{"compound": "ordered SnS1.5Te0.5", "space_group": "P3m1", "method": "LDA", "theoretical band gap [eV]": 0.00}
{"compound": "rock-salt CaSe", "space_group": "Fm-3m", "method": "PBEsol", "remark": "without LO-TO splitting", "highest optical phonon frequency at Γ [cm-1]": 182, "lab value": "highest zone-centre phonon 168 cm⁻¹ (single crystal, infrared reflection)"}
{"compound": "Si-XII", "method": "SCC-DFTB (tight binding)", "isotropic shear modulus μ (Hill approximation) [GPa]": 61.92, "Young's modulus E in the Hill approximation [GPa]": 154.0, "energy relative to the diamond cubic phase [meV/atom]": 227.1, "ν_VRH": 0.244, "Vickers hardness H_V from an empirical formula [GPa]": 9.350, "lab value": "Si (Fd-3m): shear modulus 66.5 GPa, Young's modulus 163 GPa (single crystal, listed for {111} crack plane), Poisson's ratio 0.27 (single crystal, in (100) plane), microindentation hardness 1150 kgf/mm²"}
{"compound": "YAuAl", "space_group": "F-43m", "method": "MACE-MPA-0 (machine-learned potential)", "ΔE_f [eV atom⁻¹]": -0.59}
{"compound": "ordered AlTe0.5Se0.5", "system": "two-dimensional (2D) nanosheet", "method": "r2SCAN", "remark": "without LO-TO splitting", "highest optical phonon frequency at Γ [cm-1]": 447}
{"compound": "TiSiO4", "space_group": "F-43m", "method": "B3LYP", "theoretical direct band gap [eV]": 6.318}
{"compound": "PbCaF4", "space_group": "R-3m", "method": "PBE+D3(BJ)", "Debye temperature from elastic constants [K]": 291.2}
{"compound": "Ta2PdS6", "space_group": "C2/m", "method": "PBEsol", "density of states within about 0.2 eV of the Fermi energy [states/eV per atom]": 0.154}